Computed values

* Cd3AsCl2Br (space group Pm, #6), neutral vacant Cl site (Va_Cl) (2-fold site), simulation box of 28 atoms: PBEsol net spin magnetic moment per cell 0.999 μB, maximum spin magnetic moment on a single atom 0.142 μB
* HfNi2Si2 (space group I4/mmm), Bi substituting for Hf, 1 in 5: r2SCAN near-Fermi-level density of states (DOS, window half-width ≈ 0.4 eV) 0.480 states/eV per atom
* YPtZnAl2 (space group I4mm, #107), (100) surface, film thickness 8.2 Å: r2SCAN theoretical electronic band gap 0.00 eV
* HfTa2Zr3GaBi2 (space group Amm2): LDA mean atomic volume 20.5 Å3/atom
* AgCuNiSn (space group R-3m, #166), neutral vacant Sn site (Va_Sn) (next to 6 Cu and 2 Ni), simulation box of 32 atoms: HSEsol near-Fermi-level density of states (DOS, window half-width ≈ 0.4 eV) 0.294 states/eV per atom
* α-Ta, Y at a substitutional site (Y_Ta), 1 out of 32: rev-vdW-DF2 (remark: doubtful: it includes the strain energy of another functional's geometry) energy of substitution 1.85 eV
* Ti2PdSi2 (space group P4/mbm, #127): SCAN near-Fermi-level density of states (DOS, window half-width ≈ 0.4 eV) 0.529 states/eV per atom
* Mn2Fe3Pd (space group C2/m), (010) surface, 7.0 Å film: PBEsol (remark: doubtful) work function φ 4.47 eV
* Hf2TiTe6, 2D sheet: r²SCAN+SOC work function φ 4.92 eV
* alpha-Al2O3 (space group R-3c, #167), P substituting for Al (P_Al), 1 out of 16: M05-2X theoretical maximum gap around the Fermi energy 8.221 eV, theoretical electronic gap between occupied and empty levels 8.221 eV; vs experiment: undoped Al2O3 (R-3c): band gap 9.0 eV
* NaNbS6 (space group Cc): DD-RSH-CAM theoretical maximum gap around the Fermi energy 3.120 eV, theoretical electronic gap between occupied and empty levels 3.120 eV
* Fe2Si8As3P5 (space group P1, #1): PBEsol mean atomic volume 16.4 Å3/atom
* Cd2HgTe3 (space group Imm2), (010) surface, 6.9 Å film: MS-PBEl (remark: doubtful: it includes the strain energy of another functional's geometry) surface energy per unit area 0.19 J m⁻²
* CdMgHgZnS4 (space group C2): PBEsol CBM effective mass 0.15 m0
* hexagonal La2O3, Ti substituting for La (Ti_La), 1 out of 18: r²SCAN+rVV10 net spin magnetic moment per cell 1 μB
* LuWO4 (space group P2/c, #13), (010) surface, film thickness 11.0 Å: r2SCAN theoretical electronic band gap 0.00 eV
* Co5Al (space group P-62m): PBEsol+DMFT max. long-lived d moment (PM state) 0.608 μB, largest instantaneous d-shell magnetic moment 1.537 μB, effective mass enhancement 1.957
* La2Zn4SnGe3 (space group C222, #21), Si substituting for Ge (Si_Ge) (4-fold site), 1 out of 9: PBEsol unit-cell edge length a 6.303 Å, lattice parameter b 6.305 Å, c-axis lattice parameter 10.10 Å, average distance from the dopant site to its 4 nearest neighbors 2.555 Å, change in average atomic volume -0.551 %
* La3Fe2B2N3 (space group I4/mmm, #139), (100) surface, film thickness 5.5 Å: PBEsol near-Fermi-level density of states (DOS, window half-width ≈ 0.2 eV) 0.535 states/eV per atom, spin polarisation of the electronic states near the Fermi level -11.85 %, maximum spin magnetic moment on a single atom 2.176 μB
* BaRhIn2 (space group Cmcm, #63), (001) surface, film thickness 12.0 Å: rMS-RPBEl work function φ 3.41 eV
* Mo2RuCu (space group P4mm), (110) surface, 9.0 Å film: optB88-vdW (remark: doubtful: it includes the strain energy of another functional's geometry) surface energy per unit area 2.19 J m⁻²
* Ca2VO4 (space group Pbam), (010) surface, 13.7 Å film: HSEsol total magnetic moment per atom 0.14 Bohr magnetons per atom
* CsCl-type ScAu, (110) surface, film thickness 4.7 Å: HSEsol theoretical electronic band gap 0.00 eV; vs experiment: bulk ScAu (CsCl type, Pm-3m): band gap 0 eV (a metal, no gap)
* LaRhPdSbAs (space group P4/nmm, #129), (100) surface, film thickness 4.5 Å: TASK work function φ 3.48 eV
* TiNi6Ge6 (space group P6/mmm), (10-11) surface, 7.5 Å film: LDA near-Fermi-level density of states (DOS, window half-width ≈ 0.2 eV) 0.828 states/eV per atom, maximum spin magnetic moment on a single atom 0.000 μB
* CaYRh4Sn2 (space group P-6m2), (11-20) surface, 11.1 Å film: PBEsol theoretical electronic band gap 0.00 eV
* Sc2CuAl (space group P4/mmm): SevenNet-l3i5 (machine-learned potential) second-order elastic constant C44 41.33 GPa, Poisson's ratio (Voigt–Reuss–Hill average) 0.349
* PtCu3 (space group I4/mmm, #139), (100) surface, film thickness 3.7 Å: PBEsol near-Fermi-level density of states (DOS, window half-width ≈ 0.2 eV) 0.505 states/eV per atom
* InGaSSe (space group P2/m), (100) surface, 14.2 Å film: EV93 work function φ 4.91 eV
* TaNb7As3P5 (space group C2, #5), neutral vacant P site (Va_P) (site 1 of 3), 32-site supercell, all Δμ = 0 relative to the elemental phases: PBEsol defect formation energy 4.73 eV
* Sc4InGaN2 (space group P-6m2), (11-20) surface, 4.8 Å film: r2SCAN near-Fermi-level density of states (DOS, window half-width ≈ 0.2 eV) 0.710 states/eV per atom
* CdZn4Te5 (space group Cm, #8): SevenNet-l3i5 (machine-learned potential) formation enthalpy -0.48 eV atom⁻¹